GAM run on TiTaCu (space group P4/nmm, no. 129), under 9 GPa finished: electronic DOS in a window of about ±0.2 eV centered on the Fermi energy = 0.967 states/eV per atom
TM run on SnTiGe2Te2 (space group P4mm, no. 99), uniaxial [001] strain of +2.4%, laterally clamped finished: electronic DOS in a window of about ±0.2 eV centered on the Fermi energy = 0.428 states/eV per atom, E_strain = 3.294 meV/atom, uniaxial stress (+ tensile, − compressive) = 2.222 GPa
PBEsol+SOC run on Ni3In (space group Pm-3m, no. 221), uniaxial strain ∥ [110]: -1% finished: electronic DOS in a window of about ±0.2 eV centered on the Fermi energy = 1.072 states/eV per atom, largest local spin magnetic moment μ_spin = 0.237 Bohr magnetons, highest atom-resolved orbital moment m_L in absolute value = 0.020 Bohr magnetons
PBEsol+U run on La2Ag2Al (space group Immm, no. 71), with the lattice vectors of Ca2Ag2Al finished: electronic DOS in a window of about ±0.2 eV centered on the Fermi energy = 1.015 states/eV per atom
BLYP run on B4AlPSb4 (space group R3m) finished: electronic DOS in a window of about ±0.2 eV centered on the Fermi energy = 0.140 states/eV per atom
LDA run on WMoNiAl (space group F-43m, no. 216), with the lattice vectors of TaMoNiAl finished: electronic DOS in a window of about ±0.2 eV centered on the Fermi energy = 0.844 states/eV per atom, average Fermi velocity = 3.081 10⁵ m/s, largest local spin magnetic moment μ_spin = 0.000 Bohr magnetons
OFR2 run on InGa4AsBi4 (space group R3m, no. 160), with the lattice vectors of InGa4AsSb4 finished: electronic DOS in a window of about ±0.2 eV centered on the Fermi energy = 0.099 states/eV per atom
HSE run on Sn4SiGe5 (space group Imm2), -3% biaxial strain in the (010) plane finished: electronic DOS in a window of about ±0.2 eV centered on the Fermi energy = 0.043 states/eV per atom, E_strain = 20.89 meV/atom, direction-averaged in-plane stress σ_ip (positive for tension) = -4.054 GPa
r²SCAN run on SrIrCuZn (space group R3m), -0.5% uniaxial strain along [1-100] finished: electronic DOS in a window of about ±0.2 eV centered on the Fermi energy = 0.424 states/eV per atom, average Fermi velocity = 5.070 10⁵ m/s, E_strain = 0.218 meV/atom, uniaxial stress (+ tensile, − compressive) = -0.667 GPa
r²SCAN run on Mg4AuCu3 (space group P4/mmm) finished: electronic DOS in a window of about ±0.2 eV centered on the Fermi energy = 0.277 states/eV per atom
HSEsol run on Hf3TaNi2 (space group Fmm2) finished: electronic DOS in a window of about ±0.2 eV centered on the Fermi energy = 0.582 states/eV per atom
GGA-PBEsol run on anti-NiAs-type NbN finished: electronic DOS in a window of about ±0.2 eV centered on the Fermi energy = 0.204 states/eV per atom, average Fermi velocity = 4.752 10⁵ m/s, shear modulus (VRH average) = 211.5 GPa, VRH-averaged elastic modulus E = 526.3 GPa, elastic tensor component C11 = 620.3 GPa, elastic tensor component C12 = 227.9 GPa; vs expt.: NbN (hexagonal epsilon-NbN, P63/mmc): shear modulus 200.5 GPa (ceramic, 300 K, ultrasonic interferometry); NbN (ε, hexagonal, P63/mmc): Young's modulus 480 GPa
HSEsol run on NiAl (space group P213) finished: electronic DOS in a window of about ±0.2 eV centered on the Fermi energy = 0.235 states/eV per atom
optB86b-vdW run on Cs2Fe4Se3S (space group Amm2, no. 38) finished: electronic DOS in a window of about ±0.2 eV centered on the Fermi energy = 0.405 states/eV per atom
r²SCAN run on CaFeF6 (space group R-3) (remark: doubtful: the average over energy may be far from the value at the Fermi level itself, and can even change the other way) finished: electronic DOS in a window of about ±0.2 eV centered on the Fermi energy = 0.660 states/eV per atom
HSE run on Ga3AlSbN3 (space group Pm, no. 6) finished: electronic DOS in a window of about ±0.2 eV centered on the Fermi energy = 0.138 states/eV per atom
GGA-PBEsol run on Zr3NiO (space group Cmcm), -0.75% biaxial strain in the (010) plane finished: electronic DOS in a window of about ±0.2 eV centered on the Fermi energy = 0.669 states/eV per atom, E_strain = 1.606 meV/atom, direction-averaged in-plane stress σ_ip (positive for tension) = -2.259 GPa
SCAN run on Rh2ZnIn (space group P4/mmm, no. 123) finished: electronic DOS in a window of about ±0.2 eV centered on the Fermi energy = 0.307 states/eV per atom, average Fermi velocity = 6.571 10⁵ m/s
HSE run on HfNbMo2N4 (space group P2/m, no. 10) finished: electronic DOS in a window of about ±0.2 eV centered on the Fermi energy = 0.336 states/eV per atom
r²SCAN run on CoCuAl2 (space group Pmc21) finished: electronic DOS in a window of about ±0.2 eV centered on the Fermi energy = 0.395 states/eV per atom
LDA run on Mn2CoGa (space group F-43m), +1.2% biaxial strain in the (001) plane (remark: doubtful) finished: electronic DOS in a window of about ±0.2 eV centered on the Fermi energy = 0.318 states/eV per atom, average Fermi velocity = 1.713 10⁵ m/s, DOS spin polarization near E_F = 67.75 %, largest local spin magnetic moment μ_spin = 2.237 Bohr magnetons, E_strain = 2.612 meV/atom, direction-averaged in-plane stress σ_ip (positive for tension) = 3.281 GPa
r²SCAN run on Mg3Er (space group Fm-3m, no. 225) finished: electronic DOS in a window of about ±0.2 eV centered on the Fermi energy = 1.462 states/eV per atom, average Fermi velocity = 2.029 10⁵ m/s, DOS spin polarization near E_F = -74.62 %, largest local spin magnetic moment μ_spin = 2.800 Bohr magnetons
WC run on CaRuGa2 (space group P4/mmm, no. 123) finished: electronic DOS in a window of about ±0.2 eV centered on the Fermi energy = 0.334 states/eV per atom, average Fermi velocity = 5.074 10⁵ m/s
r²SCAN+rVV10 run on AlNiCu (space group Imma, no. 74) finished: electronic DOS in a window of about ±0.2 eV centered on the Fermi energy = 0.478 states/eV per atom
LDA run on LaPt3Al2 (space group P6/mmm, no. 191) finished: electronic DOS in a window of about ±0.2 eV centered on the Fermi energy = 0.325 states/eV per atom
r²SCAN run on PbSiGe2 (space group Pmm2, no. 25) finished: electronic DOS in a window of about ±0.2 eV centered on the Fermi energy = 0.047 states/eV per atom
LDA run on Sc2AsTe (space group P63/mmc) finished: electronic DOS in a window of about ±0.2 eV centered on the Fermi energy = 0.509 states/eV per atom
r²SCAN+rVV10 run on ZrAu (space group Cmcm), on the lattice of ZrRh finished: electronic DOS in a window of about ±0.2 eV centered on the Fermi energy = 0.877 states/eV per atom, average Fermi velocity = 2.916 10⁵ m/s
AM05 run on V2CuGa (space group P4/mmm, no. 123) finished: electronic DOS in a window of about ±0.2 eV centered on the Fermi energy = 0.870 states/eV per atom, average Fermi velocity = 3.181 10⁵ m/s
HSE run on In2Al2AsN3 (space group P3m1, no. 156) finished: electronic DOS in a window of about ±0.2 eV centered on the Fermi energy = 0.105 states/eV per atom
HSE run on HfPt2Cu (space group P4/mmm) finished: electronic DOS in a window of about ±0.2 eV centered on the Fermi energy = 0.460 states/eV per atom, average Fermi velocity = 4.657 10⁵ m/s
r²SCAN+D3(BJ)-ATM run on CuGeSbTe (space group R3m, no. 160) finished: electronic DOS in a window of about ±0.2 eV centered on the Fermi energy = 0.174 states/eV per atom, average Fermi velocity = 5.095 10⁵ m/s